Fe6AlGaSi4 (I4/mmm), +3% uniaxial strain parallel to [001]; AM05; volume: 10.7 Å³/atom
Cs2TiSe3 (Cmcm), (010)-plane biaxial strain: -1%; PET-MAD-S 1.6 (machine-learned potential); volume: 34.8 Å³/atom
LaNi2P2 (I4/mmm); DFT (PBEsol) (remark: without LO-TO splitting); highest zone-center phonon: 331 cm-1
Pt2NiAl (P4/mmm); optB86b-vdW; density of states within about 0.2 eV of the Fermi level: 0.915 states/eV per atom; mean Fermi velocity: 2.857 10⁵ m/s
Ti2S (P63/mmc); HSE06 hybrid DFT; volume: 15.7 Å³/atom [experiment: Ti2S (Pnnm): volume = 14.72 Å³/atom (diffraction)]
Li2AlIrO4 (P2/m), (100) in-plane biaxial strain of +2%, no out-of-plane cell relaxation; r2SCAN meta-GGA; energy relative to the unstrained cell: 9.832 meV/atom; mean in-plane stress, positive in tension: 8.504 GPa
PbRe2O6 (P-31m); SevenNet-l3i5 (machine-learned potential); shear modulus (Hill average): 17.44 GPa; Young's modulus (Hill average): 48.29 GPa; elastic constant C11: 120.8 GPa; elastic constant C12: 76.67 GPa; elastic constant C13: 43.86 GPa; elastic constant C33: 82.24 GPa
titanium arsenide (P-6m2), (0001)-plane biaxial strain: -1%; MACE-MPA-0 (machine-learned potential) (remark: without LO-TO splitting); highest zone-center phonon: 216 cm-1
Ti3ZnAl2 (P4/mmm); PBEsol+DMFT; largest lasting moment of a d shell in the paramagnet: 0.362 μB; largest instantaneous moment of a d shell: 1.712 μB; mass enhancement of the quasiparticles: 1.369
AlB4Sb5 (R3m); DFT (PBEsol) (remark: without LO-TO splitting); highest zone-center phonon: 594 cm-1
Ta3W3N4 (P4mm); DFT (PBEsol); elastic constant C33: 578.7 GPa; elastic constant C44: 153.8 GPa; Poisson's ratio (Hill average): 0.271; longitudinal speed of sound in a polycrystal: 6.038 km/s; transverse speed of sound in a polycrystal: 3.383 km/s; elastic Debye temperature: 497.1 K
Ti2RuAl3 (P3m1); DFT (PBEsol); resistivity times mean free path, ρλ (along c): 18.82 10⁻¹⁶ Ω m²
AuSnBi (F-43m); PBEsol+SOC; bulk modulus: 72 GPa
Hg2MnZnS2Se2 (P1), +1.5% biaxial strain in the (001) plane; DFT (PBEsol); magnetic moment: 0.00 μB/atom
Ba3PtO4 (I4/mmm), (001)-plane biaxial strain: +1%; DFT (PBEsol); lowest optical phonon at the zone centre (negative if imaginary): 31.80 cm⁻¹; mean electronic relative permittivity: 5.635; long-wavelength refractive index (mean over directions): 2.374; birefringence (extraordinary less ordinary index): -0.238
RbNaZn2P2 (P-3m1); r2SCAN meta-GGA; hole mass (harmonic mean over directions): 0.231 m_e
AgNi2InSb (P3m1); r²SCAN+rVV10; formation energy: -0.12 eV/atom
IrCu2Al3 (P-3m1); BLYP; formation energy: -0.53 eV/atom
Sc2TeSe (R3m); PET-OMat-S (machine-learned potential); shear modulus (Hill average): 39.37 GPa; Young's modulus (Hill average): 99.82 GPa; energy relative to the P63/mmc structure: 33.36 meV/atom; Poisson's ratio (Hill average): 0.268; longitudinal speed of sound in a polycrystal: 4.802 km/s; transverse speed of sound in a polycrystal: 2.705 km/s
Ge3C (R-3m), on the lattice of Si3C; HSEsol; density of states within about 0.2 eV of the Fermi level: 0.105 states/eV per atom
AuCrO2 (P63/mmc); DFT (PBEsol) (remark: not the ground state); formation energy: -1.28 eV/atom
D022 VPd3, (001) in-plane biaxial strain of +2%, no out-of-plane cell relaxation; MACE-MPA-0 (machine-learned potential); energy relative to the unstrained cell: 12.98 meV/atom; mean in-plane stress, positive in tension: 6.586 GPa
Cs2Cu2Cl2IBr (Amm2), +3% uniaxial strain parallel to [001]; optPBE-vdW; energy relative to the unstrained cell: 1.232 meV/atom; uniaxial stress, positive in tension: 0.438 GPa
Na2CaPbCl6 (R3); DFT (PBEsol); mean electronic relative permittivity: 3.132; long-wavelength refractive index (mean over directions): 1.770; birefringence (extraordinary less ordinary index): -0.005